DFT results

DFT-LDA gives La2Ni3Ge [P-6m2, hexagonal] a lowest zone-centre optic mode frequency (negative when imaginary) of 76.98 cm⁻¹.

DFT (PBEsol) gives HgCl3 [C2] (remark: doubtful) a lattice parameter along the a axis of 11.05 Å, a unit cell dimension b of 6.353 Å, a unit cell dimension c of 8.137 Å and a conventional unit cell angle β of 118.3 degrees.

DFT (PBEsol) predicts that CaRh2GaSi [I4mm, tetragonal] (under 5 GPa) has a lowest zone-centre optic mode frequency (negative when imaginary) of 158.7 cm⁻¹.

rMS-RPBEl predicts that Y3Au2Ga [P4/mmm] has a DOS near EF (about ±0.2 eV) of 0.549 states/eV per atom.

DFT (PBEsol) predicts that Fe2CoGe [P4/mmm, tetragonal] ((100)-plane biaxial strain: -0.5%) has a net spin moment of 1.3 μ_B/atom. In experiments on unstrained Fe2CoGe (F-43m), the saturation moment per atom is 1.35 μB (polycrystal, 5 K, SQUID magnetometry at 5 T).

mBJ predicts that spinel Mg2GeO4 (uniaxially strained by +3.6% along [001]) has a calculated E_gap of 5.2 eV. In the lab, Mg2GeO4 (spinel, Fd-3m) shows an optical gap of 5.1 eV (film, spectroscopic ellipsometry).

MACE-MPA-0 (machine-learned potential) predicts that CaY2TiO6 [R3] has a formation energy per atom of -3.4 eV per atom.

MS-PBEl gives C15 CaAl2 [Fd-3m] a DOS near EF (about ±0.2 eV) of 0.456 states/eV per atom.

r2SCAN meta-GGA gives full-Heusler FeCo2Ge (uniaxially strained by +2.4% along [110], zero transverse strain) a lowest zone-centre optic mode frequency (negative when imaginary) of 194.0 cm⁻¹.

r²SCAN+D3(BJ) predicts that AuSeBr [P-1, triclinic] has a cell volume per atom of 28 Å³/atom. Experimentally, AuSeBr (Pnma) has a volume of 25.44 Å³/atom (diffraction).

GLLB-SC gives Sr5Se4Te [Immm] (+1.2% uniaxial strain along [001]) a calculated smallest direct gap of 4.029 eV.

MACE-MPA-0 (machine-learned potential) gives CdTiN2 [R-3m] a Voigt–Reuss–Hill shear modulus of 37.71 GPa, a VRH Young's modulus of 106.1 GPa, an elastic stiffness constant C11 of 333.0 GPa, an elastic stiffness constant C12 of 134.1 GPa, an elastic stiffness constant C13 of 129.1 GPa and an elastic stiffness constant C33 of 273.2 GPa.

mBEEF gives PbHg2ZnS4 [I-42m, tetragonal] a formation energy per atom of -0.4 eV per atom.

PET-OMAD-S (machine-learned potential) gives AgBiSBr2 [Cmcm, orthorhombic] a Voigt–Reuss–Hill shear modulus of 18.06 GPa, a VRH Young's modulus of 47.64 GPa, a VRH Poisson's ratio of 0.319, a vL (polycrystal) of 3.182 km/s, a transverse acoustic velocity vT in polycrystalline form of 1.640 km/s and an elastic Debye temperature θD of 186.6 K.

DFT (PBEsol) predicts that Mg5S2Te3 [I-4m2] has a cell volume per atom of 28 Å³/atom.

r2SCAN meta-GGA predicts that BaY3Pd [Pm-3m, cubic] has a Drude plasma energy ħω_p averaged over directions of 2.684 eV and a ρ × λ (directional average) of 17.48 10⁻¹⁶ Ω m².

DFT (PBEsol) predicts that SiGe2 [Pnnm] has a DOS near EF (about ±0.2 eV) of 0.374 states/eV per atom.

PET-OMat-S (machine-learned potential) predicts that MoPt2 [Immm, orthorhombic] ((100)-plane biaxial strain: -0.8%) (remark: without LO-TO splitting) has a highest phonon wavenumber at q = 0 (without LO–TO splitting) of 182 cm⁻¹.

PBEsol+D3(BJ) gives SiC [P3m1, trigonal] (uniaxially strained by +3% along [11-20], zero transverse strain) a calculated smallest direct gap of 2.906 eV. In experiments on unstrained SiC (cubic, F-43m), the smallest direct gap is 6.0 eV (300 K).

r2SCAN meta-GGA predicts that HgMgSe2 [Pmc21] (+1.2% biaxial strain in the (001) plane) (remark: without LO-TO splitting) has a highest phonon wavenumber at q = 0 (without LO–TO splitting) of 275 cm⁻¹.

r²SCAN+rVV10 predicts that TlCdFCl2 [P21/m, monoclinic] has a Voigt–Reuss–Hill shear modulus of 9.00 GPa, a VRH Young's modulus of 23.49 GPa and a VRH Poisson's ratio of 0.305.

r2SCAN meta-GGA gives Hf2RhCu3 [P4mm, tetragonal] a ρ of 11.84 g/cc, a mean NN distance of 2.682 Å, a lattice parameter along the a axis of 3.324 Å, a unit cell dimension c of 8.258 Å and a ⟨dNN⟩ (Cu site, 10-fold coordination) of 2.723 Å.

r2SCAN meta-GGA gives Sc6AlSnC2 [Fm-3m, cubic] a bulk modulus of 107 GPa.

HSE06 hybrid DFT predicts that Pt2AuZn3 [P4/mmm, tetragonal] has a cell volume per atom of 15 Å³/atom.

DFT (PBEsol) predicts that Sn5S2Se2Te [R3m, rhombohedral] (remark: without LO-TO splitting) has a highest phonon wavenumber at q = 0 (without LO–TO splitting) of 216 cm⁻¹.

DFT-LDA gives cinnabar (HgS) [P3221] a cell volume per atom of 22 Å³/atom. When it is measured, the volume is 23.55 Å³/atom (diffraction).

DD-PBE0 gives NaCuSe [Cmcm, orthorhombic] (under 6 GPa) a calculated E_gap of 2.3 eV.

PET-OMat-S (machine-learned potential) gives Y2SbSe [R-3m, rhombohedral] (at the lattice parameters of Sc2SbSe) (remark: without LO-TO splitting) a highest phonon wavenumber at q = 0 (without LO–TO splitting) of 242 cm⁻¹.

DFT (PBEsol) predicts that Ti8Fe2ZnCd [I4/mmm, tetragonal] (uniaxially strained by +1.5% along [001]) has a lowest zone-centre optic mode frequency (negative when imaginary) of 102.7 cm⁻¹.

r2SCAN meta-GGA predicts that WMoIrCu [Pmmm, orthorhombic] has a lowest zone-centre optic mode frequency (negative when imaginary) of 118.7 cm⁻¹.

DFT (PBEsol) gives ZrSi4C5 [I-4, tetragonal] a hole eff. mass (directional harmonic avg.) of 1.290 m_e, a Voigt–Reuss–Hill shear modulus of 98.28 GPa, a VRH Young's modulus of 253.4 GPa, an elastic stiffness constant C11 of 306.7 GPa and an elastic stiffness constant C12 of 135.2 GPa.

r2SCAN meta-GGA predicts that BaPtSn2 [R-3m] has a DOS near EF (about ±0.2 eV) of 0.356 states/eV per atom, an avg. Fermi velocity vF of 6.982 10⁵ m/s, a Drude plasma energy ħω_p averaged over directions of 4.193 eV, a Drude plasma frequency for light polarized in the basal plane of 4.704 eV, a c-axis Drude plasma frequency of 2.914 eV and a ρ × λ (directional average) of 21.07 10⁻¹⁶ Ω m².